DFT results

When hexagonal SnN [P-62m] is calculated with SevenNet-0 (machine-learned potential), the volume is 14.7 Å3/atom.
When Sr6TiO8 [Fm-3m] is calculated with r²SCAN, the effective mass of electrons is 0.59 m0.
When rhombohedral ordered Mg0.5Zn0.5Al2O4 [R3m] is calculated with r²SCAN (remark: without LO-TO splitting), the top zone-centre optical mode is 797 cm⁻¹.
When monoclinic Ba2AlTe4 [P21/m] is calculated with HSE, the volume is 37.1 Å3/atom.
We ran PBEsol+D3(BJ) on monoclinic Cd3SbBrCl2 [Pm] and found that its effective mass of electrons is 0.15 m0.
We ran HSE06+D3(BJ) on orthorhombic Au2SnTe3 [Cmc21] (remark: doubtful: the cells may differ in a second way, such as a distortion that only some of them made, so their differences needn't come from the stated change) and found that its volume is 30.9 Å3/atom.
When CuAgB2S2Se2 [C2] (+0.8% biaxial strain in the (010) plane) is calculated with LDA, the volume is 15.9 Å3/atom.
We ran WC on CsCl-type AuMg ((001) biaxial strain, ε∥ = +2.25%, ε⊥ = 0) and found that its minimum optical phonon frequency ω_min at the Γ point (imaginary modes negative) is 193.8 cm⁻¹.
When orthorhombic CdS [Pmmn] is calculated with GGA-PBEsol, the volume is 27.1 Å3/atom. Experimentally, CdS (F-43m) has a volume of 24.81 Å³/atom (diffraction).
We ran r2SCAN+rVV10 on tetragonal RhPd2Sn [P4/mmm] and found that its volume is 15.5 Å3/atom.
We ran r²SCAN on trigonal Ta2WSiC4 [P3m1] (biaxially strained by +0.8% in the (0001) plane) and found that its minimum optical phonon frequency ω_min at the Γ point (imaginary modes negative) is 59.73 cm⁻¹.
When ringwoodite (Mg2SiO4) is calculated with WC, the computed smallest direct gap is 5.027 eV. In the lab, Mg2SiO4 (forsterite, Pnma) shows a band gap of 8.7 eV (300 K, normal-incidence specular reflectance).
When cubic ordered Mg0.25Zn0.75O [P-43m] (-4.5% strain along [001], no Poisson relaxation) is calculated with mTASK, the computed band gap is 2.87 eV. In the lab, Mg0.25Zn0.75O (alloy, P63mc) shows a band gap of 3.83 eV (film, optical absorption).
We ran r²SCAN on Be2C3 [Pnnm] (+1.2% uniaxial strain along [010]) and found that its volume is 8.2 Å3/atom.
We ran HSE on rhombohedral Zn2Ga2O5 [R3m] and found that its a-axis lattice constant is 3.181 Å, its unit-cell parameter c is 33.67 Å, its mass density is 5.913 g/cc, its average distance from each atom to its closest neighbor is 1.948 Å, its minimum first-shell coordination distance d_min of O is 1.837 Å and its maximum first-shell bond length around oxygen is 2.068 Å.
When SrMg2O3 [Immm] is calculated with DD-r2SCANH, the computed smallest direct gap is 6.401 eV.
When orthorhombic ordered CaSi0.5Ge0.5O3 [Pmc21] is calculated with MACE-MPA-0 (machine-learned potential), the volume is 13.4 Å3/atom.
We ran GGA-PBEsol on Cs2HfI6 [Fm-3m] (remark: without LO-TO splitting) and found that its top zone-centre optical mode is 151 cm⁻¹.
When orthorhombic CoGe2 [Pnnm] is calculated with BLYP (remark: doubtful: it includes the strain energy of another functional's geometry), the energy relative to the I4/mcm phase is -64.31 meV per atom.
We ran PET-OMAD-S (machine-learned potential) on hexagonal NbB2 (biaxially strained by +1.6% in the (10-10) plane) (remark: without LO-TO splitting) and found that its top zone-centre optical mode is 774 cm⁻¹.
When M-type LuTaO4 [C2/c] (-1% [001] uniaxial strain) is calculated with HISS, the computed band gap is 6.56 eV.
When tetragonal LaAg2Al2 [I4/mmm] (+3% [110] uniaxial strain) is calculated with MACE-MPA-0 (machine-learned potential), the minimum optical phonon frequency ω_min at the Γ point (imaginary modes negative) is 49.62 cm⁻¹.
When PdFeOTe [P4/nmm] (-1.5% uniaxial strain along [110]) is calculated with PBEsol+SOC, the density of electronic states g(E) within roughly 0.2 eV on either side of the Fermi level is 0.789 states/eV per atom, the highest spin magnetic moment among all atomic sites is 2.794 Bohr magnetons and the largest absolute orbital contribution to an atom's magnetic moment is 0.076 Bohr magnetons.
When Cu2MnGeSe3Te [Cm] is calculated with HSEsol, the net magnetic moment μ is 0.62 μ_B/atom.
We ran HSE on orthorhombic TaMoGe2Si2 [Amm2] and found that its volume is 14.6 Å3/atom.
When SrLa2SnO6 [R-3] (-1.5% uniaxial strain along [11-20]) is calculated with WC, the energy difference ΔE with respect to the unstrained lattice is 1.663 meV per atom and the longitudinal stress in uniaxial tension (+) or compression (−) is -2.213 GPa.
We ran GGA-PBEsol on rhombohedral ordered Sn0.125Si0.875 [R3m] (biaxially strained by -2% in the (0001) plane) and found that its energy difference ΔE with respect to the unstrained lattice is 10.13 meV per atom and its average of the two in-plane principal stresses (tension taken as positive) is -3.854 GPa.
We ran GGA-PBEsol on tetragonal Cu2GaBS4 [I-42m] and found that its directional harmonic mean hole mass ⟨1/mh*⟩⁻¹ is 0.377 m0, its Hill shear modulus is 46.79 GPa, its E_Hill is 122.4 GPa, its elastic tensor component C11 is 147.1 GPa and its elastic tensor component C12 is 86.16 GPa.
We ran WC on rhombohedral Zr2Pt2PbSi [R3m] (remark: doubtful: it includes the strain energy of another functional's geometry) and found that its E_form is -0.86 eV atom⁻¹.
We ran GGA-PBEsol on tetragonal LuGe2TaO8 [I-4] and found that its Hill shear modulus is 86.26 GPa, its E_Hill is 228.7 GPa, its elastic tensor component C11 is 404.1 GPa, its elastic tensor component C12 is 171.9 GPa and its elastic tensor component C13 is 135.4 GPa.
When hexagonal Zr4InC2Se [P-6m2] is calculated with SevenNet-0 (machine-learned potential), the volume is 17.7 Å3/atom.
When CaCu3Ge [P4mm] is calculated with WC, the computed band gap is 0.00 eV.